Crystal  Space group  Functional  Calculated band gap [eV]  experiment
AgSbSe3  C2/m  HSE06  0.00  -
PbBr2  P-3m1  HSE06  3.25  PbBr2 (Pnma): band gap 4.23 eV (from exciton spectrum)
Zn2V4O9  No. 2  r2SCAN+U  0.16  -
MoAs2Te2O10  No. 15  HSE06  3.73  -
V2SiO5  I41/amd  r2SCANh  2.16  -
orthorhombic perovskite sodium tantalate  No. 62  DD-RSH-CAM with spin-orbit coupling  5.24  band gap 4.1 eV (orthorhombic, direct)
InAl7Ta16O48  Fmmm  HSE06  1.17  -
ZnFeCrO4 spinel  No. 74  HSE06  2.60  -
NaNi4Zn8  No. 139  r2SCAN  0.00  -
orthorhombic bismuth vanadate  -  an optimally tuned hybrid with spin-orbit coupling  3.68  -
ordered GaSb0.5P0.5  No. 115  r2SCAN  0.50  -
Ba2Ta2O7  Cmcm  HSE06  4.39  -
AuMo7Se16  No. 1  HSE06  0.50  -
ZnInGaO4  R3m  DD-r2SCANH with spin-orbit coupling  4.00  ZnInGaO4 (R-3m): band gap 3.27 eV (powder, optical gap)
Ag2CdSiTe3S  No. 8  HSE06  1.19  -
Ge2Ta2O7  Cmc21  HSE06  3.06  -